Compound; Space group; System; experimental value; Method; Remark; Result
Al3In2P5; R3m, #160; -; -; PET-OMat-S (machine-learned potential); -; "G_Hill 38.60 GPa; VRH Young's modulus 98.24 GPa; C11 129.1 GPa; C12 46.08 GPa; C13 38.32 GPa; C33 144.4 GPa"
Ba4SrPbN2Bi2; Cmmm, #65; -; -; SOGGA; -; cell volume per atom 30.4 A^3/atom
Ir3UB2; P6/mmm, #191; uniaxial strain ∥ [0001]: +1%; unstrained Ir3UB2 (P6/mmm): volume 13.24 Å³/atom (diffraction); PBEsol; -; cell volume per atom 13.2 A^3/atom
CoAlF6; R-3; on the lattice of IrAlF6; -; HSE06; -; total magnetic moment per atom 0.50 μB per atom
A15 PtCr3; -; pressure: 5 GPa; PtCr3 (Pm-3n) at ambient pressure: volume 13.08 Å³/atom (diffraction); MACE-MPA-0 (machine-learned potential); -; cell volume per atom 12.7 A^3/atom
ZnHg3Mg2S6; P3m1, #156; -; -; HSE06; -; "lattice constant a 4.075 angstrom; lattice parameter c 19.93 angstrom; calculated density 5.262 g/cm³; average nearest-neighbor distance 2.467 angstrom; minimum distance from Hg to its nearest neighbors 2.539 angstrom; maximum first-shell Hg–neighbour separation r_max 2.555 angstrom"
Sc2Sr2O5; P4/mmm, #123; uniaxial strain ∥ [100]: -1%; -; mBJ; doubtful; orientationally averaged effective hole mass (harmonic average) 1.367 m₀
MgZrO3; R-3; -; -; PBEsol; -; calculated band gap Eg 4.57 eV
VHfO4; P-42_1m, #113; -; -; PET-OMat-S (machine-learned potential); without LO-TO splitting; highest phonon wavenumber at q = 0 (without LO–TO splitting) 776 cm⁻¹
Cu6Sc2Ge; C2/m, #12; uniaxial strain ∥ [100]: +3%; -; PBEsol; doubtful; total energy per atom referenced to zero strain 4.212 meV atom⁻¹
Zr2La2S7; Fd-3m, #227; -; -; HSE06; -; "calculated density 4.184 g/cm³; average nearest-neighbor distance 2.616 angstrom; lattice constant a 12.95 angstrom; mean distance between the S site and its first-shell neighbors 2.610 angstrom"
GaYCO; P6_3mc, #186; -; -; SevenNet-l3i5 (machine-learned potential); -; cell volume per atom 13.9 A^3/atom
PbSiGe2; Amm2, #38; -; -; PET-OMat-S (machine-learned potential); -; formation enthalpy 0.20 eV atom⁻¹
Ti3VS6Se2; P3m1; on the lattice of W3VS6Se2; -; r2SCAN; -; total magnetic moment per atom 0.08 μB per atom
Zn4Li3Mn; P4/mmm, #123; -; -; PBEsol; -; "mean density of states in a window of roughly ±0.2 eV centred on EF 0.374 states/eV per atom; electron spin polarization in an energy window around EF -14.00 %; largest atomic spin magnetic moment 2.682 μB; MCA energy (positive for easy-axis anisotropy) 0.056 meV atom⁻¹; MAE density (easy axis if positive) 0.647 MJ/m³; M_orb for the most magnetic atomic species 0.013 μB"
TiHf4Se5Te5; P3m1, #156; uniaxial strain ∥ [1-100]: +1.5%; -; HSE06; -; calculated band gap Eg 0.00 eV
Ga3CoSc3Ge2; P-62m, #189; -; -; MACE-MPA-0 (machine-learned potential); without LO-TO splitting; highest phonon wavenumber at q = 0 (without LO–TO splitting) 230 cm⁻¹
In4Al2PAs5; P3m1; -; -; HSE06; -; calculated band gap Eg 1.16 eV
TiMn2S4; Cm, #8; biaxially strained by +1.6% in the (001) plane; -; PBEsol; -; total magnetic moment per atom 0.54 μB per atom
FeTiN; P4/nmm, #129; -; -; SevenNet-l3i5 (machine-learned potential); -; "G_Hill 109.1 GPa; VRH Young's modulus 274.5 GPa; C11 387.2 GPa; C12 188.2 GPa; C13 109.4 GPa; C33 218.7 GPa"
FeCo2Ga3; P4/mmm; +1% biaxial strain in the (001) plane; -; SevenNet-0 (machine-learned potential); -; "total energy per atom referenced to zero strain 1.175 meV atom⁻¹; average of the two in-plane principal stresses (tension taken as positive) 1.541 GPa"
CuPt2Co; P4/mmm, #123; -; -; PBEsol; -; lowest zone-centre optic mode frequency (negative when imaginary) 87.50 cm⁻¹
YSbO4; I4_1/amd, #141; -; -; PBEsol; doubtful; orientationally averaged effective hole mass (harmonic average) 1.734 m₀
V5Al4; I4/mmm; +0.5% biaxial strain in the (110) plane; -; r2SCAN; -; cell volume per atom 14.2 A^3/atom
Pt3S2Te2Se2; -; 2D form; -; PBE0@PBE; -; electron affinity χ 3.97 eV
GaInLa6; P-6m2, #187; pressure: 1 GPa; -; PBEsol; -; cell volume per atom 28.9 A^3/atom
Ni2IrSi4; R-3m, #166; -; -; r2SCAN; -; cell volume per atom 13.5 A^3/atom
FeGa; Pm-3m, #221; -; -; r2SCAN; doubtful: it relaxed to a cell whose proportions differ from the given one's by over 8%; "mean density of states in a window of roughly ±0.4 eV centred on EF 0.677 states/eV per atom; electron spin polarization in an energy window around EF -55.72 %; largest atomic spin magnetic moment 2.404 μB"
TaYMgSrO6; F-43m, #216; -; -; PBEsol; -; cell volume per atom 12.2 A^3/atom
NbAl6; C2/m; -1.6% uniaxial strain along [001]; -; PBEsol+DMFT; -; "largest paramagnetic-state d-shell local moment at long times 0.091 μB; maximum instantaneous local moment of a d shell 1.739 μB; m*/m_band 1.040"
BaPdSn3; I4mm; -; -; r2SCAN; -; calculated band gap Eg 0.00 eV
O3-sodium cobalt oxide; R-3m, #166; +1% strain along [1-100], no Poisson relaxation; -; PBEsol; doubtful; "average electronic part of the relative permittivity 8.280; directionally averaged long-wavelength refractive index 2.877"